Q: What does HSE06 + SOC give for electrons in AlGeS (R-3m)?
A: The max. power factor/τ (T = 300 K) is 15 ×10¹⁰ W/(m K² s), the max. power factor/τ (T = 600 K) is 41 ×10¹⁰ W/(m K² s) and the max. power factor/τ (T = 900 K) is 79 ×10¹⁰ W/(m K² s).

Task: estimate the r2SCAN result for LaAu3In4 (P4/mmm, tetragonal).
Answer: plasma energy ħω_p along a 6.1 eV and ħω_p,c 3.8 eV

Q: What does r2SCAN+U give for Cu2ScCrO4 (P-3m1, trigonal) (at T = 300 K)?
A: The lattice thermal conductivity is 33 W/m·K, the isotopically pure κph is 34 W/m·K, the lattice thermal conductivity κL for 100 nm grains is 16 W/m·K, the thermal diffusivity due to phonons is 12 mm²/s, the isochoric volumetric heat capacity is 2.68 MJ/(m³ K) and the anharmonic phonon linewidth as a percentage of phonon frequency (weighted by heat capacity) is 1.3.

Task: estimate the r2SCAN result for Er5Si3 (P6_3/mcm, hexagonal).
Answer: plasma energy ħω_p along a 1.9 eV and ħω_p,c 2.0 eV

Task: estimate the r2SCAN result for Tl3InF6 (Fm-3m, cubic).
Answer: E_above_hull 54 meV atom⁻¹, cohesive energy per atom 3.64 eV/atom, density ρ 6.95 g/cm3 and formation energy per atom including spin-orbit coupling -2.184 eV/atom

Q: What does HSE06 + SOC give for hole transport in CaGa4O7 (C2/c, monoclinic)?
A: The Seebeck coefficient (1e+18 cm⁻³ doping, 900 K) is 738 uV/K, the Seebeck coefficient (1e+19 cm⁻³ doping, 900 K) is 540 uV/K, the Seebeck coefficient (1e+20 cm⁻³ doping, 900 K) is 340 uV/K and the Seebeck coefficient (1e+21 cm⁻³ doping, 900 K) is 134 uV/K.

Task: estimate the r2SCAN and r2SCAN+rVV10 result for BaAgBSe3 (C2/m, monoclinic) (remark: has imaginary modes).
Answer: maximum polar-mode LO frequency ωLO 766 cm⁻¹

Q: What does r2SCAN give for copper germanium sulphide (Cmc2_1, orthorhombic) (remark: signs depend on the cell's orientation)?
A: The d15 coefficient is -0.1 pC/N, the d24 coefficient is 3.7 pC/N, the d31 coefficient is 0.0 pC/N, the d32 coefficient is -0.8 pC/N and the d33 coefficient is -0.8 pC/N.

Task: estimate the r2SCAN result for PtSnSe (Pca2_1, orthorhombic) (at T = 600 K).
Answer: upper cut-off frequency enclosing 50% of the integrated spectral thermal conductivity κ(ω) 46 cm⁻¹ and upper cut-off frequency enclosing 90% of the integrated spectral thermal conductivity κ(ω) 86 cm⁻¹

Q: What does r2SCAN give for Ca3HfSi2O9 (P2_1/c, monoclinic)?
A: The static dielectric constant ε0 is 11.1.

Q: What does HSE06 give for β-MgMoO4 (C2/m)?
A: The electronic dielectric constant is 3.08, the RI is 1.75, the birefringence magnitude is 0.024, the R (below Eg) is 0.075 and the electronic part of the polarisability (αel) is 7.85 Å³ per formula unit.
Experiment gives MgMoO4 (C2/m) a refractive index of 1.84 (powder, at 589 nm, greatest principal value, grain immersion in white light).

Q: What does r2SCAN give for β-Na2ThF6 (remark: signs depend on the cell's orientation)?
A: The d11 coefficient is 5.0 pC/N and the d14 coefficient is 4.7 pC/N.

Q: What does r2SCAN give for Cd2OSe (Cmc2_1, orthorhombic) (at T = 300 K)?
A: The lattice thermal conductivity is 1.7 W/m·K, the isotopically pure κph is 1.8 W/m·K, the lattice thermal conductivity κL for 100 nm grains is 1.4 W/m·K, the thermal diffusivity due to phonons is 0.93 mm²/s, the isochoric volumetric heat capacity is 1.87 MJ/(m³ K) and the anharmonic phonon linewidth as a percentage of phonon frequency (weighted by heat capacity) is 3.9.

Task: estimate the r2SCAN + SOC result for electrons in MgCd3Te4 (Amm2).
Answer: Seebeck coefficient (1e+18 cm⁻³ doping, 300 K) -225 uV/K, Seebeck coefficient (1e+19 cm⁻³ doping, 300 K) -78 uV/K and Seebeck coefficient (1e+20 cm⁻³ doping, 300 K) -22 uV/K

Task: estimate the PBEsol + SOC result for ThMg2 (Fd-3m, cubic).
Answer: ΔSC 0.071 meV, London penetration depth λL 73 nm, SC coherence length (ξ) 730 nm, γ (with electron-phonon mass enhancement) 8.0 mJ/(K² mol of formula units), D(EF) including both spins 0.77 per eV per atom and ħΩ_p 3.3 eV

Task: estimate the r2SCAN + SOC result for holes in Zn2GeSiAs4 (I-4) (remark: The undoped crystal's own electrons and holes change the coefficient by 10 μV/K or more up to 10¹⁸ per cm³ at 900 K, and the second set's often at heavier doping and lower temperature too. Those values hang on the gap, and on giving electrons and holes the same relaxation time. r2SCAN usually makes a gap too narrow. HSE06 gives these bands a gap of 1.34 eV).
Answer: maximum PF/τ at 300 K with a Seebeck coefficient of at least 100 μV/K in magnitude 7.7 ×10¹⁰ W/(m K² s) and maximum PF/τ at 600 K with a Seebeck coefficient of at least 100 μV/K in magnitude 32 ×10¹⁰ W/(m K² s)

Task: estimate the r2SCAN result for SrAgScSe3 (P2_1/m, monoclinic) (remark: without LO-TO splitting).
Answer: highest phonon wavenumber at q = 0 (without LO–TO splitting) 250 cm⁻¹

Q: What does r2SCAN+U give for KV(SO4)2 (C2/m)?
A: The shortest S–O distance is 1.45 Å, the shortest V–O distance is 2.00 Å and the shortest K–O distance is 2.83 Å.

Q: What does r2SCAN give for PrBS3 (Pna2_1, orthorhombic)?
A: The constant-volume specific heat capacity at 298 K is 0.411 J g⁻¹ K⁻¹.

Task: estimate the r2SCAN result for aluminum orthophosphate (I-4, tetragonal).
Answer: average vibrational frequency of the aluminum atoms 489 cm⁻¹, average vibrational frequency of the phosphorus atoms 670 cm⁻¹ and average vibrational frequency of the oxygen atoms 538 cm⁻¹

Task: estimate the HSE06 result for Ge4Te3Se (R3m).
Answer: electronic dielectric constant 30.8, RI 5.55, birefringence magnitude 0.518, R (below Eg) 0.482 and electronic part of the polarisability (αel) 45.8 Å³ per formula unit

Q: What does r2SCAN give for MnSc2HfS6 (R3) (at 300 K)?
A: The upper cut-off frequency enclosing 50% of the integrated spectral thermal conductivity κ(ω) is 44 cm⁻¹ and the upper cut-off frequency enclosing 90% of the integrated spectral thermal conductivity κ(ω) is 159 cm⁻¹.

Task: estimate the r2SCAN and r2SCAN+rVV10 result for PtN2S2 (C2/m, monoclinic).
Answer: maximum polar-mode LO frequency ωLO 333 cm⁻¹

Task: estimate the HSE06 + SOC result for free carriers (electrons) in Ca3ZnO4 (Pmn2_1, orthorhombic).
Answer: Seebeck coefficient (1e+18 cm⁻³ doping, 300 K) -382 uV/K, Seebeck coefficient (1e+19 cm⁻³ doping, 300 K) -193 uV/K and Seebeck coefficient (1e+20 cm⁻³ doping, 300 K) -59 uV/K